MgAl2O4 (magnesium aluminium oxide) (space group R3m) by GAM → cell volume per atom 9.7 Å^3/atom [observed: MgAl2O4 (Fd-3m): volume 9.42 Å³/atom (diffraction)]
Al4CO4 (space group Cmc21), +1% biaxial strain in the (001) plane by PET-OMAD-S+D3(BJ) (machine-learned potential) → cell volume per atom 12.4 Å^3/atom [observed: unstrained Al4CO4 (Cmc21): volume 12.46 Å³/atom (diffraction)]
Hf4Se7S (space group Cm) by rVV10 → cell volume per atom 25.7 Å^3/atom
Si2Sb2TeSe5 (space group P1), at 2 GPa by r2SCAN+D3(BJ) → largest Sb–ligand distance in the first coordination shell 3.016 Å, (V − V_0)/V_0 -6.209 %
ScSi2 (space group P6/mmm) by DFT (PBEsol) → cell volume per atom 16.5 Å^3/atom [observed: volume 14.97 Å³/atom (diffraction)]
Ga2AlBAs4 (space group P-42m) by PET-OMat-S (machine-learned potential) (remark: without LO-TO splitting) → ω_max(Γ) 513 cm^-1
Mg2HgZnTe4 (space group Pmm2), +0.8% biaxial strain in the (100) plane by r2SCAN+D3(BJ) → min. optical phonon freq. at Γ (imag. as negative) 25.63 cm^-1, average ε_∞ 7.048, mean long-wavelength refractive index 2.655
D03 Fe3Ge, biaxially strained by +3% in the (110) plane by MACE-MPA-0 (machine-learned potential) → cell volume per atom 12.4 Å^3/atom [observed: unstrained Fe3Ge (P63/mmc): volume 12.21 Å³/atom (diffraction)]
RbCa2TaO5 (space group Immm) by DFT (r2SCAN) → ΔH_f -3.03 eV/atom
SnCdSeTe (space group P63mc) by MS1 (remark: doubtful: it includes the strain energy of another functional's geometry) → ΔH_f -0.28 eV/atom
Zr2Se (space group P-3m1) by DFT-LDA → calculated E_g 0.00 eV
Sc4As3S (space group Cmmm), biaxially strained by +2% in the (001) plane by HISS → calculated E_g 0.00 eV
Sc2Ga2InN5 (space group Immm) by PBE0 → Hill shear modulus 132.7 GPa, Hill Young's modulus E_H 330.6 GPa, maximum zone-centre phonon frequency ω_max of the modelled cell 695.2 cm^-1, Poisson's ratio ν_H in the Hill approximation 0.246, polycrystalline longitudinal sound velocity 7.878 km s⁻¹, polycrystalline transverse sound velocity 4.573 km s⁻¹
Y4Ir3Pd (space group P4/mmm) by DFT (PBEsol) → ρ(300 K) 10.6 uOhm cm
BaTeWO6 (space group P3) by MS0 → cell volume per atom 16.6 Å^3/atom
YNiCdSi2 (space group I-4m2) by DFT (r2SCAN) → near-Fermi-level density of states (DOS, window half-width ≈ 0.2 eV) 0.227 states/eV per atom
TaPt5 (space group Cmmm), at 4 GPa by rVV10 → near-Fermi-level density of states (DOS, window half-width ≈ 0.2 eV) 0.743 states/eV per atom
Pb2MgSn3Se6 (space group C2/m) by DFT (PBEsol) → Debye temperature from elastic wave velocities 226.4 K
AuGeSb (space group P213) by TPSS → calculated E_g 0.00 eV
LiZrSe2 (space group P-3m1), under uniaxial strain of -0.75% in the [0001] direction by DFT (PBEsol) → cell volume per atom 19.3 Å^3/atom
SrNaN (space group I4mm) by DFT (r2SCAN) → cell volume per atom 17.3 Å^3/atom
ZnP2 (space group I4122) by DFT (PBEsol) → C13 43.51 GPa, C33 145.6 GPa, C44 57.55 GPa, Poisson's ratio ν_H in the Hill approximation 0.243
RbKBaSrBr6 (space group R3) by MS-PBEl → cell volume per atom 44.6 Å^3/atom
TaVB4 (space group Immm) by BEEF-vdW → near-Fermi-level density of states (DOS, window half-width ≈ 0.2 eV) 0.406 states/eV per atom
ScMoC2 (space group P63/mmc) by PBEsol+DMFT → largest long-lived d-shell local moment in the paramagnetic state 0.118 Bohr magnetons, largest instantaneous d-shell moment m_inst 1.713 Bohr magnetons, quasiparticle mass renormalization 1.063
PtGe (platinum monogermanide) (space group P3m1), cell parameters taken from SnGe by DFT (PBEsol) → calculated E_g 0.00 eV [observed: unstrained PtGe (B31, Pnma): band gap 0 eV (a metal, no gap)]
ZrIr2Li (space group P4/mmm) by LAK → near-Fermi-level density of states (DOS, window half-width ≈ 0.2 eV) 0.582 states/eV per atom
15R-zinc monosulfide (space group R3m), biaxially strained by +1.6% in the (0001) plane by DFT (r2SCAN) → cell volume per atom 20.0 Å^3/atom [observed: unstrained ZnS (15-layer polytype, R3m): volume 19.85 Å³/atom (diffraction)]
paratellurite (tellurium(IV) oxide), biaxially strained by -2% in the (110) plane by DFT (r2SCAN) → a-axis lattice constant 4.800 Å, length of lattice vector c 7.549 Å, D_calc 6.095 g cm⁻³, average nearest-neighbour interatomic distance 1.888 Å, minimum distance from O to its nearest neighbors 1.887 Å, largest O–ligand distance in the first coordination shell 2.128 Å [observed: unstrained TeO2 (paratellurite, tetragonal, P41212): a = 4.81, c = 7.613 Å; unstrained TeO2 (α, P41212): density 6.02 g/cm³]
LiHg2BSe4 (space group I-4) by r2SCAN+D3(BJ)-ATM (remark: doubtful) → average ε_∞ 8.422, mean long-wavelength refractive index 2.902
TaAs2 (tantalum diarsenide) (space group P6222) by PET-OMat-S (machine-learned potential) → maximum zone-centre phonon frequency ω_max of the modelled cell 206.9 cm^-1
TiMoSi2 (space group Pmm2) by PET-OMAD-S (machine-learned potential) → Hill shear modulus 80.68 GPa, Hill Young's modulus E_H 209.3 GPa, Poisson's ratio ν_H in the Hill approximation 0.297, polycrystalline longitudinal sound velocity 6.920 km s⁻¹, polycrystalline transverse sound velocity 3.718 km s⁻¹, Debye temperature from elastic wave velocities 510.1 K